PdPt3Sn8 (space group Pm-3m, cubic) by DFT (PBEsol) => R(589 nm) 59.29 %, absorption index k at 589 nm 3.663, absorption index k at 193 nm 2.276
hexagonal cadmium sulfide by DD-r2SCANH => computed electronic band gap 2.54 eV; vs observed: band gap = 2.45 eV (298 K)
InB3N2As2 (space group Pmm2, orthorhombic) by HSEsol => computed electronic band gap 0.50 eV
H6SeSBr2 (space group R3m), +1% biaxial strain in the (0001) plane by DFT-LDA (remark: doubtful) => harmonic mean of the directional hole effective masses 0.821 m0
Pb2ScBiO6 (space group Fm-3m, cubic) by MACE-MPA-0 (machine-learned potential) => volume per atom 14.7 Å3/atom
La2Si2O7 (lanthanum disilicate) (space group C2/m, monoclinic) by DFT-LDA => CBM effective mass 0.59 m0
ZnCu2Ag (space group P4/mmm, tetragonal) by HSE12s => Debye temperature from elastic wave velocities 282.5 K
GeTe2 (space group P41212) by DFT (PBEsol) => volume per atom 31.5 Å3/atom
Pb3SnTe3S (space group Cm, monoclinic) by PET-OMAD-S (machine-learned potential) => volume per atom 30.8 Å3/atom
Ag6TaNbS8 (space group P-4m2, tetragonal) by DFT (PBEsol) (remark: doubtful) => CBM effective mass 0.52 m0
Ni2B (dinickel boride) (space group I4/mcm, tetragonal), +1% uniaxial strain along [001] by AM05 => volume per atom 8.5 Å3/atom; vs observed: unstrained Ni2B (I4/mcm): volume = 8.82 Å³/atom (diffraction)
HfSi6C7 (space group Imm2, orthorhombic) by PET-OMat-S (machine-learned potential) => lowest optical-branch frequency at the BZ center (negative for an imaginary mode) 102.1 cm⁻¹